First-principles data

Experimentally, NiSi (Pnma) has a volume of 12.10 Å³/atom (diffraction). NiSi (P6₃/mmc, #194) (started as NiAs type) was studied in MACE-MPA-0 (machine-learned potential), where its atomic volume equals 12.7 Å³/atom.
Within r²SCAN, AlGaIn₄N₆ (Cm, #8) (-3.6% uniaxial strain along [100]) is found to have an atomic volume of 13.6 Å³/atom.
HfNbO₄ (P4̄m2, #115) was studied in GGA-PBEsol, where its density of electronic states g(E) within roughly 0.2 eV on either side of the Fermi level equals 0.653 states/eV per atom.
Within r²SCAN, cubic BaO₃Ti (+1% uniaxial strain along [110], other dimensions held) is found to have a strain-induced change in total energy of 1.360 meV per atom and a longitudinal stress in uniaxial tension (+) or compression (−) of 3.373 GPa.
Within GGA-PBE, B₂Co₃Li₂ (Pbam, #55) is found to have a magnetic moment of 0.00 Bohr magnetons per atom.
GeSi7C8 (R3m) was studied in GGA-PBE, where its directional harmonic mean hole mass ⟨1/mh*⟩⁻¹ equals 0.670 m₀.
Within r²SCAN, Pt6GaAs (P4/mmm) is found to have an atomic volume of 15.3 Å³/atom.
Within GGA-PBEsol, ordered YIn₀.₅Ga₀.₅O₃ (P6̄m2, #187) (+2% uniaxial strain along [1-100], other dimensions held) is found to have an average nearest-neighbor distance of 2.068 angstrom, a d_min(Y–first shell) of 2.287 angstrom and a longest Y–X distance (X = first-shell neighbor) of 2.328 angstrom.